Crystal & Space group & System & Method & Result & measured \\
\hline
tetragonal Al2 Ga1 Mn2 Pb1 & #99 & in the Mn$_2$GaAl$_2$Ge lattice & PBEsol & density of states within about 0.2 eV of the Fermi energy 0.306 states/eV per atom; spin polarization P close to the Fermi level -9.94 %; highest spin moment of any atom 1.931 μB & - \\
Cu3Au-type PtNi$_3$ & - & - & LAK & magnetic moment 0.77 μ_B/atom & saturation moment per atom = 0.38 μB (Cu3Au type (L1_2), ordered, annealed, ordered; extrapolated to 0 K) \\
wurtzite indium mononitride & #186 & -0.5% isotropic strain within the (11$\bar{2}$0) plane & GFN1-xTB (tight binding) & volume per atom 17.3 Å³ per atom & unstrained InN (P63mc): volume = 15.39 Å³/atom (diffraction) \\
RuPdNi2Si4 & Pm & +2.25% uniaxial strain along [010], other dimensions held & PBEsol & density of states within about 0.2 eV of the Fermi energy 0.285 states/eV per atom; energy difference ΔE with respect to the unstrained lattice 4.402 meV/atom; axial stress under uniaxial loading (tensile positive) 4.606 GPa & - \\